DFT results

- TiVO4 (Imm2): rVV10+U magnetic moment 0.17 μB per atom
- ZrS2 (Fm-3m, cubic): PET-OMAD-S (machine-learned potential) (remark: without LO-TO splitting) ω_max(Γ) 257 cm⁻¹; vs experimental value: ZrS2 (1T trigonal (phase I), P-3m1): highest zone-centre phonon = 332.7 cm⁻¹ (powder, Raman scattering)
- NiTiGeSi (Pm, monoclinic), uniaxial strain ∥ [100]: +2%: PBE density of states within about 0.2 eV of the Fermi energy 0.611 states/eV per atom, strain energy E_s 2.716 meV/atom, uniaxial tensile stress (negative in compression) 3.080 GPa
- Na2Ag2Cl3Br (Pmm2, orthorhombic): PET-OMAD-S (machine-learned potential) mean atomic volume 21.9 Å^3/atom
- SrCaHf2O6 (P4/mmm): PBEsol mean atomic volume 13.6 Å^3/atom
- Ta2HfC3 (Cmmm, orthorhombic): LDA (remark: doubtful: it includes the strain energy of another functional's geometry) formation energy from the elements -0.81 eV per atom
- TiO2 (I41/amd, tetragonal), constrained to the HfO2 lattice: r2SCAN calculated electronic band gap 2.26 eV; vs experimental value: unstrained TiO2 (phase not stated): band gap = 3.05 eV (above 800 K)
- CoPd (Pmm2), no spin: PBEsol mean atomic volume 12.4 Å^3/atom
- Ti3Hg (Pm-3n), on the lattice of Ti3Ir: r2SCAN mean nearest-neighbour (NN) spacing 2.574 Å, average nearest-neighbor distance at the 12-coordinate Hg site 2.795 Å
- orthorhombic tridymite (SiO2) (C2221), -2.4% biaxial strain in the (001) plane: PBE+D3(BJ) calculated min. direct gap 5.767 eV; vs experimental value: unstrained SiO2 (P42/mnm): optical gap = 8.75 eV (single crystal, 290 K, optical absorption threshold)
- Ru6Ir (P-3m1), at 3 GPa: PBEsol a-axis lattice constant 2.686 Å, c-axis lattice parameter 29.80 Å, crystal density 14.25 g/cm³, mean nearest-neighbour (NN) spacing 2.621 Å, min. Ru–1NN distance 2.593 Å, maximum first-shell Ru–neighbour separation r_max 2.686 Å
- ZnCdSeTe (P3m1, trigonal), uniaxial strain ∥ [1-100]: -4.5%: RPBE calculated min. direct gap 0.634 eV
- GaSb-I, uniaxial strain ∥ [110]: +2%: B3LYP calculated electronic band gap 0.59 eV; vs experimental value: unstrained GaSb (ZnS type, F-43m): band gap = 0.7 eV (298 K)
- Mo2ZrN3 (P-3m1): PET-MAD-S 1.6 (machine-learned potential) mean atomic volume 10.6 Å^3/atom
- Si3GeN4SeO (P1, triclinic), +1.5% biaxial strain parallel to (100), zero out-of-plane strain: PBEsol strain energy E_s 6.053 meV/atom, direction-averaged in-plane stress σ_ip (positive for tension) 4.805 GPa
- cubic Li2S: PBE crystal density 1.647 g/cm³, mean nearest-neighbour (NN) spacing 2.469 Å, a-axis lattice constant 5.701 Å, average nearest-neighbor distance at the 4-coordinate Li site 2.469 Å; vs experimental value: density = 1.7 g/cm³, a = 5.71 Å (fluorite, X-ray diffraction)
- Al5CoMoTi (P4/mmm, tetragonal), uniaxial strain ∥ [100]: +1%: SevenNet-l3i5 (machine-learned potential) strain energy E_s 0.017 meV/atom, uniaxial tensile stress (negative in compression) 0.049 GPa
- C, sheet, -0.8% biaxial strain in its plane: r2SCAN mean nearest-neighbour (NN) spacing 1.408 Å, z_max − z_min of the atomic positions 0.000 Å, min. C–1NN distance 1.408 Å, maximum first-shell C–neighbour separation r_max 1.408 Å
- PbZrO2Se (P4/mmm), at 5 GPa: PBEsol reciprocal of the direction-averaged inverse hole effective mass 0.161 mₑ
- SiGe5N8 (R-3m), +2.25% shear strain between [11-20] and [1-100]: HSE06@PBE calculated electronic band gap 3.23 eV
- NbTi4N5 (C2/m, monoclinic), uniaxial strain ∥ [100]: -1%: PBE maximum first-shell Nb–neighbour separation r_max 2.186 Å, average transverse strain 0.282 %
- Pb2Mg2SeTe3 (Fmm2, orthorhombic), constrained to the Mg2Cd2SeTe3 lattice: r2SCAN mean nearest-neighbour (NN) spacing 2.653 Å, average nearest-neighbor distance at the 4-coordinate Pb site 2.963 Å
- VHf2N3 (P-3m1, trigonal), (11-20) in-plane biaxial strain of +2.4%: r2SCAN a-axis lattice constant 3.186 Å, c-axis lattice parameter 15.27 Å, crystal density 11.40 g/cm³, mean nearest-neighbour (NN) spacing 2.173 Å, min. V–1NN distance 2.027 Å, lattice strain perpendicular to the (11-20) planes -2.155 %
- TaTiC2 (R-3m, rhombohedral), (0001) in-plane biaxial strain of -1.5%: PBEsol a-axis lattice constant 3.051 Å, c-axis lattice parameter 15.26 Å, crystal density 10.24 g/cm³, mean nearest-neighbour (NN) spacing 2.164 Å, min. Ti–1NN distance 2.156 Å, maximum first-shell Ti–neighbour separation r_max 2.156 Å
- Hf2Rh (I4/mcm), +2% biaxial strain in the (100) plane: PBEsol density of states within about 0.2 eV of the Fermi energy 1.148 states/eV per atom, strain energy E_s 1.677 meV/atom, direction-averaged in-plane stress σ_ip (positive for tension) 1.417 GPa
- Sc3B5N8 (C2, monoclinic): PET-OMat-S (machine-learned potential) bulk elastic modulus 111 GPa
- CuY2S4 (I4/mmm, tetragonal): MACE-MPA-0 (machine-learned potential) mean atomic volume 20.4 Å^3/atom
- GeSiO4 (C2221, orthorhombic), +3% biaxial strain parallel to (001), zero out-of-plane strain: PBEsol mean nearest-neighbour (NN) spacing 1.648 Å, min. Ge–1NN distance 1.742 Å, maximum first-shell Ge–neighbour separation r_max 1.746 Å
- Ga2SeTe2 (R-3m, rhombohedral): LDA density of states within about 0.2 eV of the Fermi energy 0.425 states/eV per atom
- Hf2TiO6 (I4/mmm): PBE (remark: doubtful: it includes the strain energy of another functional's geometry) formation energy from the elements -3.12 eV per atom
- ZnMgO2 (Fd-3m, cubic): optB88-vdW (remark: doubtful: it includes the strain energy of another functional's geometry) energy relative to the R-3m ordering 0.257 meV/atom
- BaMg2Pb2 (P4/nmm), +0.75% biaxial strain in the (001) plane: PET-OMat-S (machine-learned potential) strain energy E_s 0.608 meV/atom, direction-averaged in-plane stress σ_ip (positive for tension) 0.410 GPa